Calculated properties

When MoSi2C3 [P6_3mc, hexagonal] is calculated with PBEsol, the density of states within about 0.4 eV of the Fermi level is 0.305 states/eV per atom, the shear modulus (Hill average) is 131.0 GPa, the Young's modulus (Hill average) is 329.2 GPa, the elastic constant C11 is 422.1 GPa, the elastic constant C12 is 142.2 GPa and the elastic constant C13 is 99.73 GPa.
When MgH2CdO2Cl2 [P3m1, trigonal] is calculated with r²SCAN+D4 (remark: without LO-TO splitting), the highest zone-center phonon is 3737 cm⁻¹.
When LaIrZn [P-6m2, hexagonal] is calculated with r²SCAN+SOC, the density of states within about 0.2 eV of the Fermi level is 0.478 states/eV per atom and the mean Fermi velocity is 3.922 10⁵ m/s.
We ran r2SCAN on MgZn3O4 [P-4m2, tetragonal] and found that its volume is 11.8 Å³ per atom.
We ran HSE06 on wolframite-type scandium tantalate ((010) in-plane biaxial strain of +1.5%, no out-of-plane cell relaxation) (remark: without LO-TO splitting) and found that its highest zone-center phonon is 814 cm⁻¹.
When CdAgRhH6 [F-43m, cubic] is calculated with PET-OMAD-S (machine-learned potential), the formation energy is 0.00 eV per atom.
We ran rVV10 on PbGaAlSe4 [P4/nbm, tetragonal] and found that its calculated band gap is 1.05 eV.
When Rh2Co4AlGa5 [I4/mmm, tetragonal] is calculated with r2SCAN, the formation energy is -0.43 eV per atom.
When Cd4SSe2Te [Amm2, orthorhombic] is calculated with LDA, the formation energy is -0.50 eV per atom.
When ScTiNi4 [F-43m, cubic] is calculated with r2SCAN, the density of states within about 0.2 eV of the Fermi level is 0.852 states/eV per atom.
We ran optB88-vdW on CaCu4P2 [R-3m] and found that its volume is 15.2 Å³ per atom.
When CaAuLi [Imm2, orthorhombic] (under an applied pressure of 1.5 GPa) is calculated with HSE06, the density of states within about 0.2 eV of the Fermi level is 0.387 states/eV per atom.
When La2Br4ICl [Amm2] is calculated with PBEsol, the shear modulus (Hill average) is 8.94 GPa, the Young's modulus (Hill average) is 22.05 GPa, the highest zone-centre vibration of the computed cell is 216.0 cm⁻¹, the energy of mixing from LaBr2I and LaBr2Cl in the Cmcm structure is 4.921 meV/atom, the Poisson's ratio (Hill average) is 0.233 and the longitudinal speed of sound in a polycrystal is 2.292 km/s.
When RuPt4 [I4/m] is calculated with LDA, the calculated band gap is 0.00 eV.
We ran r2SCAN on Cs2K2ZnP2 [R-3m, rhombohedral] (-0.75% isotropic strain within the (11-20) plane) and found that its lattice constant c is 25.59 Å, its density is 2.917 g/cm³, its mean distance to the nearest neighbour is 2.870 Å, its shortest distance from P to its first shell of neighbours is 2.195 Å, its longest distance from P to its first shell of neighbours is 2.195 Å and its strain normal to the (11-20) plane is 0.494 %.
We ran r²SCAN+rVV10 on CaPdGa2Ge [I4mm] (remark: doubtful: it includes the strain energy of another functional's geometry) and found that its formation energy is -0.64 eV per atom.
We ran PBEsol+DMFT on HfRuVN3 [Imm2] (on the lattice of HfTiVN3) and found that its largest lasting moment of a d shell in the paramagnet is 1.271 μB, its largest instantaneous moment of a d shell is 1.996 μB and its mass enhancement of the quasiparticles is 2.409.
We ran SevenNet-l3i5 (machine-learned potential) on LaLuS2 [R-3m, rhombohedral] and found that its bulk modulus is 101 GPa.
We ran r2SCAN on Cs2SnCd2Te4 [C2/m] (remark: without LO-TO splitting) and found that its highest zone-center phonon is 160 cm⁻¹.
We ran PBEsol on NaLiZnGeSe4 [Pc, monoclinic] (remark: doubtful) and found that its hole mass (harmonic mean over directions) is 0.595 m_e.
In experiments on LaTaO4 (monoclinic P21/c), the electronic permittivity is 4.63 (ceramic, 300 K, infrared reflectivity fit). When LaTaO4 [Cmc21] is calculated with PBEsol, the lowest optical phonon at the zone centre (negative if imaginary) is 55.46 cm⁻¹, the mean electronic relative permittivity is 5.158 and the long-wavelength refractive index (mean over directions) is 2.271.
We ran HISS on Cr [Pm-3n] and found that its density of states within about 0.4 eV of the Fermi level is 0.327 states/eV per atom.
We ran r²SCAN+rVV10 on Cu2AgZn [P4/mmm] and found that its calculated band gap is 0.00 eV.
When MnPt5 [Cmmm, orthorhombic] (+1% isotropic strain within the (010) plane) is calculated with PET-OMat-S (machine-learned potential), the lowest optical phonon at the zone centre (negative if imaginary) is 90.04 cm⁻¹.